DFT results

compound & space group & system & method & remark & result & measured \\
\hline
magnesium beryllium cadmium telluride (Mg$_2$BeCd$_3$Te$_6$) & P3m1 & - & DFT (LDA) & - & hole effective mass (harmonic mean over directions) 0.252 m0 & - \\
C1 N1 Ta2 V2 & P3m1 & with the lattice vectors of Ta$_2$Nb$_2$CN & hybrid DFT (HSE06) & - & density of states N(E) averaged over approximately E$_F$ ± 0.2 eV 0.419 states/eV per atom & - \\
hafnium zirconium tin selenide (Hf$_2$ZrSnSe$_8$) & P3m1 & shear strain of +2.4% between the [11$\bar{2}$0] and [0001] directions & M08-SO & - & calculated smallest direct gap 3.658 eV & - \\
S2 Se2 Ti1 W1 & P$\bar{3}$m1 & under 6 GPa pressure & rVV10 & without LO-TO splitting & highest optical phonon frequency at Γ 371 cm⁻¹ & - \\
ordered In$_{0.5}$Ga$_{0.5}$Sb & Pmm2 & - & PET-OMAD-S (machine-learned potential) & - & volume per atom 25 Å3/atom & - \\
MgAu3B & Amm2 & - & DFT-PBEsol & - & E$_{form}$ 0.1 eV per atom & - \\
Be1 Sb2 Si1 & I$\bar{4}$2d & - & DFT (LDA) & - & electron effective mass m* 0.29 m0 & - \\
ordered Ga$_{0.5}$In$_{0.5}$As$_{0.25}$Sb$_{0.75}$ & R3m & - & HSE03 & - & calculated bandgap 0.0 eV & - \\
strontium silver sulfide (SrAg$_2$S$_2$) & I4/mmm & - & PBE0 & - & calculated bandgap 2.3 eV & - \\
La-Ag-Mg-Cd compound LaAgMgCd$_4$ & P4/mmm & - & DFT-PBEsol & without LO-TO splitting & highest optical phonon frequency at Γ 192 cm⁻¹ & - \\
Al4 Ga1 N4 P1 & P1 & - & DFT-PBEsol & - & total (electronic + ionic) dielectric constant 11 & - \\
C1 N3 V2 W2 & Pm & - & MS-B86bl & - & calculated bandgap 0.0 eV & - \\
Ta-Mo-Ir compound TaMoIr$_2$ & I$\bar{4}$m2 & - & DFT-PBEsol & - & calculated bandgap 0.0 eV & - \\
cubic RbBH$_4$ & F$\bar{4}$3m & - & hybrid DFT (HSE06) & - & calculated bandgap 7.4 eV & - \\
Ta-Rh-In compound Ta$_2$Rh$_2$In & I4/mmm & - & PET-OMAD-S (machine-learned potential) & - & G$_H$ 50.27 GPa; E$_{VRH}$ 137.1 GPa; single-crystal elastic constant C11 229.7 GPa; single-crystal elastic constant C12 168.1 GPa; single-crystal elastic constant C13 147.9 GPa; single-crystal elastic constant C33 168.9 GPa & - \\
LuAlO3 & Imma & - & PET-OMAD-S (machine-learned potential) & - & volume per atom 10 Å3/atom & - \\
Cu2In4SbPTe4 & C222 & - & revTPSS & doubtful: it includes the strain energy of another functional's geometry & E$_{form}$ -0.1 eV per atom & - \\
Hg3Zn2S4Te & R3m & on the lattice of Cd3Zn2S4Te & hybrid DFT (HSE06) & - & calculated bandgap 0.6 eV & - \\
barium lutetium vanadium oxide (Ba$_2$LuVO$_6$) & Fm$\bar{3}$m & - & mBJ & - & electron effective mass m* 1.38 m0 & - \\
double perovskite Ba2ScTaO6 & Fm-3m & - & WC & - & calculated bandgap 3.1 eV & band gap = 4.66 eV (powder, diffuse reflectance) \\
B2 Ir2 La1 N1 & I4/mmm & - & HSE03 & - & single-crystal elastic constant C33 376.9 GPa; single-crystal elastic constant C44 96.34 GPa; Voigt-Reuss-Hill Poisson ratio ν$_{VRH}$ 0.313; longitudinal wave velocity of the polycrystalline aggregate 5.623 km s⁻¹; transverse acoustic velocity v$_T$ in polycrystalline form 2.936 km s⁻¹; elastic-constant Debye temperature T$_D$ 419.6 K & - \\
sodium zinc antimonide (Na$_4$ZnSb$_2$) & R$\bar{3}$m & - & DFT-PBEsol & - & hole effective mass (harmonic mean over directions) 0.545 m0; G$_H$ 6.95 GPa; E$_{VRH}$ 18.45 GPa; single-crystal elastic constant C11 35.53 GPa; single-crystal elastic constant C12 8.18 GPa & - \\
Ag2 Cu1 S4 Sb1 & I$\bar{4}$2m & - & DFT-PBEsol & - & incompressibility 68 GPa & - \\
Cd5 Mg2 S1 Te6 & R3m & - & hybrid DFT (HSE06) & - & calculated bandgap 1.3 eV & - \\
Ba2AgAuAsP & Cm & - & DFT (r2SCAN) & - & D$_{calc}$ 7.070 g/cm3; mean nearest-neighbour distance 2.881 Å; a 19.71 Å; cell parameter along the b axis 4.535 Å; unit cell dimension c 7.851 Å; β angle of the conventional unit cell 113.5 ° & - \\
cesium silver telluride (CsAgTe) & P$\bar{6}$m2 & - & DFT-PBEsol & without LO-TO splitting & highest optical phonon frequency at Γ 144 cm⁻¹ & - \\
gallium telluride (Ga$_2$Te$_5$) & I4/m & ε_[001] = +2.4%, uniaxial & DFT-PBEsol & - & min. optical phonon freq. at Γ (imag. as negative) 58.02 cm⁻¹ & - \\
In2Al2PBi3 & R3m & - & PET-OMAD-S (machine-learned potential) & - & E$_{form}$ 0.0 eV per atom & - \\
tantalum tungsten niobium phosphide (TaWNb$_2$P$_4$) & Fmm2 & - & DFT (r2SCAN) & - & E$_{form}$ -0.9 eV per atom & - \\
ordered K$_{0.5}$Na$_{0.5}$AgTe & P$\bar{3}$m1 & - & DFT-PBEsol & - & incompressibility 27 GPa & - \\
Ba-Au-Zn compound BaAuZn$_2$ & R3m & - & DFT-PBEsol & - & E$_{form}$ -0.4 eV per atom & - \\
magnesium zinc telluride (MgZn$_2$Te$_3$) & P3m1 & - & DFT-PBEsol & - & volume per atom 30 Å3/atom & - \\